Simulation summary

Task: estimate the SevenNet-0 (machine-learned potential) result for Ge5Si8C (R3m).
Answer: min. optical phonon freq. at Γ (imag. as negative) 44.99 cm^-1

As measured, AgCNS (C2/c) has a band gap of 3.4 eV (powder, nanostructure, diffuse reflectance).
Q: What does HSE give for AgCNS (C2/c) (-1% biaxial strain in the (100) plane)?
A: The calculated energy band gap is 3.50 eV.

Q: What does GGA-PBEsol give for ScFeC2 (Amm2) ((001) plane strained biaxially by +0.8%)?
A: The density of states within about 0.2 eV of the Fermi energy is 0.549 states/eV per atom, the Fermi velocity averaged over the Fermi surface is 2.266 10⁵ m/s, the spin polarization near EF is -26.42 %, the maximum local spin moment is 0.869 Bohr magnetons, the magnetocrystalline anisotropy energy E_MCA (positive favors an easy axis) is 0.006 meV per atom and the MCA energy density (+ easy axis, − easy plane) is 0.092 MJ/m³.

Q: What does GGA-PBEsol give for Ti4Mn3Rh (P4/mmm) (-4.5% uniaxial strain along [110])?
A: The cell volume per atom is 12.9 Å^3/atom.

Q: What does PET-OMat-S (machine-learned potential) give for TiCoNiAl (P42/mmc)?
A: The cell volume per atom is 12.7 Å^3/atom.

Task: estimate the r²SCAN result for LuWO4 (Cmmm).
Answer: density of states within about 0.2 eV of the Fermi energy 0.421 states/eV per atom, G_Hill 84.21 GPa, VRH Young's modulus 222.4 GPa, polycrystalline Poisson's ratio ν (Hill average) 0.321, longitudinal acoustic velocity (polycrystalline average) 5.844 km s⁻¹ and polycrystalline transverse sound velocity 3.002 km s⁻¹

Q: What does HSE give for CaLi4As2 (C2/m) (lattice parameters set to CaLi4P2 values)?
A: The calculated energy band gap is 1.44 eV.

Task: estimate the r²SCAN result for Nb2GaC MAX phase (P63/mmc) (-1% uniaxial strain along [0001]).
Answer: cell volume per atom 14.4 Å^3/atom

Q: What does LDA give for Mo2ZnN (P63/mmc)?
A: The density of states within about 0.2 eV of the Fermi energy is 0.407 states/eV per atom.

Q: What does MACE-MPA-0 (machine-learned potential) give for FeB (P-6m2) (-0.75% strain applied along the [1-100] axis)?
A: The E_strained − E_unstrained is 0.396 meV per atom and the uniaxial stress (tension positive) is -2.067 GPa.

Task: estimate the GGA-PBEsol result for LiCuAg3Zn4 (Imm2) ((010) plane strained biaxially by +1.5%).
Answer: cell volume per atom 14.6 Å^3/atom

Task: estimate the r²SCAN result for YCrFeCoC (Pmmm) (-3% biaxial strain in the (001) plane).
Answer: density of states within about 0.2 eV of the Fermi energy 0.669 states/eV per atom, spin polarization near EF -66.38 % and maximum local spin moment 2.215 Bohr magnetons

Task: estimate the r²SCAN result for Ta3VCo2 (Fmm2) (+1% uniaxial strain along [001]).
Answer: cell volume per atom 14.7 Å^3/atom

As measured, CuCNS (rhombohedral beta-CuCNS, R3m) has a smallest direct gap of 3.84 eV (film, UV-vis absorption).
Q: What does HSE give for β-CuCNS (R3m) ((10-10) plane strained biaxially by -2%)?
A: The calculated minimum vertical band gap is 3.415 eV.

Q: What does r2SCAN+SOC give for CsPo (F-43m) (remark: doubtful: it includes the strain energy of another functional's geometry)?
A: The ΔE relative to Pbam is 505.3 meV per atom.

Task: estimate the GGA-PBEsol result for In6AlP3As4 (R3m) (pressurized to 2 GPa).
Answer: cell volume per atom 20.5 Å^3/atom

Q: What does GGA-PBEsol give for PbCd5Se4Te2 (P3m1)?
A: The formation energy is -0.43 eV atom⁻¹.

When unstrained Ta2O5 (Pmmm) is measured, the volume is 12.73 Å³/atom (diffraction).
Q: What does GGA-PBEsol give for Ta2O5 (Pbam) (-1% uniaxial strain along [100])?
A: The cell volume per atom is 17.3 Å^3/atom.

Q: What does r²SCAN give for RuZr5N5 (C2/m) (+3% strain applied along the [100] axis) (remark: doubtful)?
A: The E_strained − E_unstrained is 5.930 meV per atom.

Task: estimate the HSE result for CrZrNbN3 (I4mm).
Answer: density of states within about 0.2 eV of the Fermi energy 0.261 states/eV per atom, spin polarization near EF -4.35 % and maximum local spin moment 2.852 Bohr magnetons

In the lab, InSb (F-43m) shows a formation enthalpy of -30.5 kJ/mol, or -0.158 eV/atom.
Task: estimate the RPA@r2SCAN result for InSb (P-6m2).
Answer: formation energy 0.13 eV atom⁻¹

Task: estimate the GGA-PBEsol result for ScTi2As (Cmcm) (lattice parameters set to ScZr2As values).
Answer: Debye temperature from elastic constants 370.7 K

Q: What does GGA-PBEsol give for PbGe9 (I-4m2)?
A: The calculated energy band gap is 0.00 eV.

Q: What does HISS give for HoKSe2 (R-3m) (on the lattice of HoTlSe2)?
A: The maximum local spin moment is 4.005 Bohr magnetons.

Task: estimate the r²SCAN result for PbCd2STe2 (Imm2).
Answer: cell volume per atom 35.3 Å^3/atom

Task: estimate the HSE result for Li2BeSiTe4 (P1) (remark: doubtful: it includes the strain energy of another functional's geometry).
Answer: total-energy difference E − E(ordered I-4) 114.3 meV per atom

Task: estimate the r²SCAN result for hexagonal K3Bi (P63/mmc) (pressurized to 1 GPa).
Answer: min. optical phonon freq. at Γ (imag. as negative) 31.16 cm^-1

Q: What does PET-OMAD-S (machine-learned potential) give for Al7N3P3As (Imm2)?
A: The G_Hill is 50.74 GPa, the VRH Young's modulus is 132.6 GPa, the polycrystalline Poisson's ratio ν (Hill average) is 0.307, the Vickers hardness HV from an empirical formula is 7.662 GPa, the longitudinal acoustic velocity (polycrystalline average) is 7.767 km s⁻¹ and the polycrystalline transverse sound velocity is 4.101 km s⁻¹.

Q: What does GGA-PBEsol give for Sn3Ge2SiN8 (R3m) (+1% strain applied along the [1-100] axis)?
A: The harmonic average of the effective mass of holes over crystal directions is 0.648 m_e, the E_strained − E_unstrained is 1.079 meV per atom and the uniaxial stress (tension positive) is 3.512 GPa.

Q: What does r²SCAN give for Ti2Co3Ag2 (R3m)?
A: The density of states within about 0.2 eV of the Fermi energy is 0.677 states/eV per atom and the maximum local spin moment is 2.083 Bohr magnetons.

Q: What does r2SCAN+D3(BJ) give for ZrTiSnS6 (R3)?
A: The cell volume per atom is 21.8 Å^3/atom.

Q: What does r²SCAN give for BaSr2CaSn2Ti2O12 (R3m)?
A: The crystallographic density Dx is 5.676 g/cm^3, the average nearest-neighbour interatomic distance is 2.117 Å, the unit-cell edge length a is 5.651 Å, the cell length c is 27.86 Å and the average distance from the Sn site to its 6 nearest neighbors is 2.036 Å.